Calculated properties

Compound  Space group  System  Functional  Remark  Formation energy [eV/atom]  measured
F₆IrLi  R3̄, #148  -  GGA-PBE  doubtful: it includes the strain energy of another functional's geometry  -1.9  -
ordered Mg₀.₅Zn₀.₅O  Cmmm, #65  -  SevenNet-l3i5 (machine-learned potential)  -  -2.0  -
Ruddlesden–Popper Cl₂Co₂O₅Sr₃  -  -  LDA  doubtful: it includes the strain energy of another functional's geometry  -2.3  -
Br₃CsV  P6₃/mmc, #194  ferromagnetic order  PW91  doubtful: it includes the strain energy of another functional's geometry  -1.3  -
Al₂AsGaN₂  I4̄m2, #119  -  PET-OMAD-S (machine-learned potential)  -  -0.6  -
ordered Na₀.₅Li₀.₅BiO₃  R3, #146  -  revPBE  doubtful: it includes the strain energy of another functional's geometry  -1.1  -
HfMoN₂  P6̄, #174  -  GGA-PBEsol  -  -1.2  -
CN₂Nb₂Ta  C2, #5  -  rSCAN  doubtful: it includes the strain energy of another functional's geometry  -1.0  -
Al₂TaTi  Pmmm, #47  -  r²SCAN+rVV10  -  -0.4  -
GeO₆Si₂  C222, #21  -  GGA-PBE  doubtful: it includes the strain energy of another functional's geometry  -2.4  -
Hf₂InZr₃  P6̄m2, #187  -  PET-OMat-S (machine-learned potential)  -  -0.1  -
HgK₄P₂  R3̄m, #166  -  SevenNet-l3i5 (machine-learned potential)  -  -0.4  -
BaHfInSi₂  Cmmm, #65  -  GGA-PBEsol  doubtful: it includes the strain energy of another functional's geometry  -0.3  -
N₃Sc₂Y  P3̄m1, #164  -  r²SCAN  -  -2.1  -
Al₂PbTe₄  I422, #97  -  PET-OMat-S (machine-learned potential)  -  -0.4  -
ordered CuCl₀.₅I₀.₅  P3m1, #156  -  PBE+D3(BJ)  doubtful: it includes the strain energy of another functional's geometry  -0.3  -
Mo₃S₆Se₂V  Pm, #6  -  PBE+D3(BJ)  -  -0.9  -
AlAsGa₂Sb₂  P3m1, #156  -  MACE-MPA-0 (machine-learned potential)  -  -0.2  -
NbNi₂Zr  Pm, #6  -  AM05  doubtful: it includes the strain energy of another functional's geometry  -0.3  -
ZnCr2O4  I41/amd  -  GGA-PBEsol  -  -1.9  ZnCr2O4 (Fd-3m): formation enthalpy -1550 kJ/mol (298 K, thermochemical tables)
Ba2FeNbO6  P4/mmm  -  GGA-PBE  -  -2.5  -
Co₂IrRu  P4/mmm, #123  -  GGA-PBE  doubtful: it includes the strain energy of another functional's geometry  0.1  -
C₂TiV  Fd3̄m, #227  -  GGA-PBEsol  doubtful: it includes the strain energy of another functional's geometry  -0.7  -
Co₈Nb₃Ti  P4̄m2, #115  -  LAK  doubtful: it includes the strain energy of another functional's geometry  0.0  -
ordered In₀.₅GaAl₀.₅O₃  R3, #146  -  revTPSS  doubtful: it includes the strain energy of another functional's geometry  -2.1  -
MoNb  P4/mmm, #123  -  GGA-PBE  -  0.2  -
Al₂CoNi  Pmc2₁, #26  -  PET-OMat-S (machine-learned potential)  -  -0.5  -
CuRh  P3m1, #156  -  GGA-PBEsol  -  0.1  -
CoGeNi  P3m1, #156  -  r²SCAN  doubtful: it includes the strain energy of another functional's geometry  -0.1  -
CdHg₃Se₆Zn₂  P3m1, #156  -  LDA  doubtful: it includes the strain energy of another functional's geometry  -0.3  -
TaNbB2  Cc  -  PW91  doubtful: it includes the strain energy of another functional's geometry  -0.8  -
In₂OTe  Ima2, #46  -  MACE-MPA-0 (machine-learned potential)  doubtful: it relaxed to a cell whose proportions differ from the given one's by over 8%  -0.6  -